First-principles data

compound	space group	case	theory	remark	result	measured
3R-GaSe	-	sheet, 1 monolayer	PBEsol+D3(BJ)	-	VBM depth below vacuum 5.64 eV	GaSe (P-6m2): ionisation energy = 5.4 eV (ultraviolet photoemission in ultrahigh vacuum)
trigonal WMoC2	P-3m1	(10-10)-oriented surface, thickness t = 5.1 Å	PBE	-	mean nearest-neighbour (NN) spacing 2.110 angstrom; separation of the film's two opposite outermost atomic planes 3.769 angstrom; min. internuclear distance 2.099 angstrom	-
Hf2TaC3	P-3m1	-	SevenNet-l3i5 (machine-learned potential)	without LO-TO splitting	highest Γ-point phonon frequency 624 cm^-1	-
WSBr	F-43m	Re substituting for W, 1 in 8	BLYP	doubtful: it includes the strain energy of another functional's geometry	substitution energy E_sub 1.09 eV	-